Simulation summary

At the GAM level, the SrSc2In3 (101) surface [P4/mmm] (film 13.8 angstroms in thickness) shows a computed band gap of 0.0 eV. According to optB88-vdW, a neutral Ir vacancy (V_{Ir}) (site 1 of 3) in K3Ir2O6 [R-3] (44 atoms per supercell) (remark: doubtful: differences from other cells or methods may come from unequal k-meshes, smearings or other settings) has a largest spin moment on one atom of 1.081 μB. At the HSEsol level, a neutral Ti vacancy (V_{Ti}) (site 2 of 6) in Ti4O [Pmmm] (30 atoms per supercell) (remark: doubtful: the average over energy may be far from the value at the Fermi level itself, and can even change the other way) shows a density of states within about 0.4 eV of the Fermi level of 0.504 states/eV per atom. According to BEEF-vdW, the AgCu5 (110) surface [P4/mmm] (film 7.5 angstroms in thickness) has a work function of 4.7 eV. According to rev-vdW-DF2, a sheet of α-MgCl2 [R-3m] (1 layer) has an electron effective mass of 0.41 electron masses. According to PBEsol+D3, the (010) surface of SrMg2O3 [Immm] (6.2 Å film) has an electron affinity of 1.4 eV. According to r²SCAN+SOC, the YZn2Ga2 (100) surface [P4/nmm] (film 4.1 angstroms in thickness) has a work function of 4.0 eV. At the DFT (PBEsol) level, Ga4SeSTe4 [Cm] shows an electron effective mass of 0.28 electron masses. At the r2SCAN meta-GGA level, a neutral Cu antisite on the Pd site (Cu_{Pd}) in Pd4Cu5 [Immm] (27-atom host supercell, Cu-rich regime) shows a formation energy of -0.1 eV. According to HSE12, LaAlTaNbO8 [P2] (remark: doubtful) has an electron effective mass of 5.28 electron masses. According to rVV10, As2O3 [P21] has a volume of 16 Å³ per atom. Measurements on As2O3 (P21/c) find a volume of 16.56 Å³/atom (diffraction). At the DFT (PBEsol) level, a (001)-cut slab of Sc4TiSb5 (approximately 14 Å thick, {100} in cubic notation, with yttrium replacing the outermost scandium) shows a density of states within about 0.2 eV of the Fermi level of 0.405 states/eV per atom.